Calculated properties

HSE06 gives the (11-20) hexagonal Na6AsBi surface [#187] (13.1 Å thick film) a valence band maximum below the vacuum level of 3.74 eV. r²SCAN+SOC predicts that the (110) tetragonal Mg3PtPd2 surface [#123] (12.7 Å thick film) has a surface energy per unit area of 1.39 J m⁻². r²SCAN gives tetragonal Cu2HgI4 [#111] a unit-cell edge length a of 6.099 Å and a c-axis lattice parameter of 6.327 Å. In the lab, Cu2HgI4 (P-42m) shows a = 6.08, c = 6.135 Å (diffraction). MS0 predicts that the (100) surface of In3Al2P5 [C2] (18.1 Å film) has an electron affinity of 4.02 eV. HSE06 gives In substituting for Ge (site 1 of 6) in Ge3Si [R3m] (1 in 24) a calculated energy of the lowest unoccupied state relative to the highest occupied state of 0.000 eV. BEEF-vdW gives the (10-11) hexagonal Y3Pd3Ag2 surface [#193] (11.0 Å thick film) an electronic DOS in a window of about ±0.2 eV centered on the Fermi energy of 0.623 states/eV per atom. PBEsol gives AlIn2GaPAs3 [Cm] a V/N of 24.7 Å³ per atom. r²SCAN+SOC predicts that an In_Au center (5-fold site) in tetragonal La2Au3AgSi4 [#115] (1/12 substitution) has an electronic DOS in a window of about ±0.4 eV centered on the Fermi energy of 0.296 states/eV per atom. HSE06 predicts that the (11-20) surface of Ta3AsP2 [P-6m2] (8.3 Å film) has an electronic DOS in a window of about ±0.2 eV centered on the Fermi energy of 0.238 states/eV per atom. r²SCAN gives SnSi3C [Cm] a ΔHf of 0.37 eV/atom. PBEsol gives a Mn_Ti center in cubic Ti3Zn3N [#227] (1/12 substitution) an electronic DOS in a window of about ±0.4 eV centered on the Fermi energy of 0.650 states/eV per atom, a degree of spin polarisation around EF of -0.56 %, a net spin magnetic moment per cell of 0.748 Bohr magnetons and a largest single-site spin moment (m_max) of 1.503 Bohr magnetons. rVV10 predicts that a two-dimensional (2D) nanosheet of triclinic ordered InSbSe1.5Te1.5 [#1] (2-layer-thick film) (remark: doubtful) has a vacuum work function of 5.38 eV. PBEsol predicts that monoclinic Cd5HgO6 [#12] (remark: doubtful: the average over energy may be far from the value at the Fermi level itself, and can even change the other way) has an electronic DOS in a window of about ±0.4 eV centered on the Fermi energy of 0.291 states/eV per atom. HISS gives the (11-20) rhombohedral ordered Sn0.4Ge0.6Se0.4Te0.6 surface [#160] (6.3 Å thick film) (remark: doubtful: it includes the strain energy of another functional's geometry) a surface energy per unit area of 0.32 J m⁻². HSE06 predicts that the (110) tetragonal Hf2PdAu3 surface [#99] (9.9 Å thick film) has a calculated band-gap energy of 0.00 eV. HSE06 predicts that the (010) monoclinic AcLaS4 surface [#8] (5.2 Å thick film) has a calculated direct gap Eg,dir of 3.600 eV. HISS gives the (110) orthorhombic La3InGe surface [#69] (11.6 Å thick film) a calculated band-gap energy of 0.00 eV. PBEsol predicts that the (101) tetragonal BaCo2N2 surface [#140] (10.0 Å thick film) has a surface energy per unit area of 1.19 J m⁻². r²SCAN gives monoclinic Pd2Cu3Ag2 [#8] an electronic DOS in a window of about ±0.4 eV centered on the Fermi energy of 0.281 states/eV per atom and a mixing enthalpy with respect to C2/m Pd2Ag5 and C2/m Pd2Cu5 of 62.72 meV/atom. HSE06 gives orthorhombic AuGaSe2 [#33] a calculated direct gap Eg,dir of 2.204 eV. PBEsol predicts that monoclinic CsCuTiSe3 [#11] has a strong-absorption onset (α = 10 μm⁻¹) of 1.170 eV, a reflectance R at λ = 589 nm of 34.51 %, a n at 589 nm of 2.975, a k (589 nm) of 1.540, a n at 193 nm of 1.784 and a k (193 nm) of 1.600. AM05 predicts that the (100) tetragonal HfPdCu surface [#107] (8.4 Å thick film) (remark: doubtful: it includes the strain energy of another functional's geometry) has a surface energy per unit area of 2.58 J m⁻². LDA gives tetragonal Ni4MnFe3 [#139] an incompressibility of 235 GPa. r²SCAN predicts that a Ga_Al center (site 4 of 4) in tetragonal Pt3Ni4Al7 [#123] (doped with 7.14% gallium) has a unit-cell edge length a of 2.957 Å, a c-axis lattice parameter of 20.66 Å, an average of the 14 shortest interatomic distances from the doping site of 2.676 Å and an atomic volume change ΔΩ/Ω0 of 0.152 %. LDA+U predicts that a sheet of CuAsO2 [P-1] (3 layers) has a valence band maximum below the vacuum level of 5.19 eV. LDA gives orthorhombic Sr2ZnSb2 [#36] (remark: doubtful: it includes the strain energy of another functional's geometry) a ΔHf of -0.84 eV/atom. r²SCAN predicts that a Li_Hg center (site 1 of 8) in rhombohedral ordered HgSe0.5Te0.5 [#160] (doped with 4.17% lithium) has a calculated energy of the lowest unoccupied state relative to the highest occupied state of 0.000 eV. r²SCAN predicts that the (11-20) surface of YSc2Pd4Zn [R-3m] (6.8 Å film) has a surface energy per unit area of 1.24 J m⁻². PBEsol+SOC predicts that the (100) tetragonal SmPt2Ge2 surface [#129] (4.3 Å thick film) has a surface energy per unit area of 1.14 J m⁻². PET-OMat-S (machine-learned potential) gives trigonal ZrNbMn4 [#164] a C44 of 46.59 GPa, a ν (Hill average) of 0.380, an isotropic aggregate VP of 5.399 km s⁻¹, a vt (polycrystal) of 2.379 km s⁻¹ and a θD from the mean sound velocity of 333.5 K. PBE0 predicts that Cs10AgAuO4Te2 [I4/mmm] (remark: doubtful: it includes the strain energy of another functional's geometry) has a mixing enthalpy with respect to P4/mmm Cs5AgO2Te and P4/mmm Cs5AuO2Te of 0.171 meV/atom. r²SCAN predicts that orthorhombic K4Pd2H6BrCl [#44] has a V/N of 19.0 Å³ per atom.